Computed values

TaMoN (P3m1)
functional: SevenNet-l3i5 (machine-learned potential)
remark: without LO-TO splitting
highest zone-center phonon: 506 cm⁻¹

InGaO3 (P63/mmc)
functional: PBE
remark: without LO-TO splitting
highest zone-center phonon: 624 cm⁻¹

orthorhombic W2PtNi (Pmmm, orthorhombic), (001) biaxial strain, ε = +1%
functional: PBE
remark: without LO-TO splitting
highest zone-center phonon: 219 cm⁻¹

cubic LaB6 (Pm-3m, cubic)
functional: SevenNet-l3i5 (machine-learned potential)
remark: without LO-TO splitting
highest zone-center phonon: 1254 cm⁻¹
experimental value: highest zone-centre phonon = 1256 cm⁻¹ (single crystal, A1g mode, highest of the Raman-active modes, Raman scattering)

Cu2O (Pn-3m), +2.4% biaxial strain in the (001) plane
functional: PBEsol
remark: without LO-TO splitting
highest zone-center phonon: 661 cm⁻¹
experimental value: unstrained Cu2O (cuprite, Pn-3m): highest zone-centre phonon = 605 cm⁻¹ (single crystal, infrared reflectance with Kramers-Kronig transformation)

C, 2D sheet, uniaxial strain of +2% in the sheet plane, transverse to the shortest primitive vector
functional: revPBE
remark: doubtful: the k-mesh, or the interpolation on it, may be too coarse; without LO-TO splitting
highest zone-center phonon: 1521 cm⁻¹

B2 RuGa (Pm-3m, cubic)
functional: r2SCAN
remark: without LO-TO splitting
highest zone-center phonon: 219 cm⁻¹

α-quartz GeO2
functional: PBEsol
remark: without LO-TO splitting
highest zone-center phonon: 902 cm⁻¹
experimental value: highest zone-centre phonon = 960 cm⁻¹ (Raman)

LiInO2 (Cmmm)
functional: PBE
remark: doubtful; without LO-TO splitting
highest zone-center phonon: 543 cm⁻¹

rhombohedral Na3SI (R3m, rhombohedral)
functional: PBE
remark: without LO-TO splitting
highest zone-center phonon: 304 cm⁻¹

tetragonal Fe2Co3Ni2 (I4mm, tetragonal)
functional: MEAM (force field)
remark: without LO-TO splitting
highest zone-center phonon: 292 cm⁻¹

monoclinic LiAg2 (P2/m, monoclinic), uniaxial [010] strain of +1%
functional: SevenNet-l3i5 (machine-learned potential)
remark: without LO-TO splitting
highest zone-center phonon: 353 cm⁻¹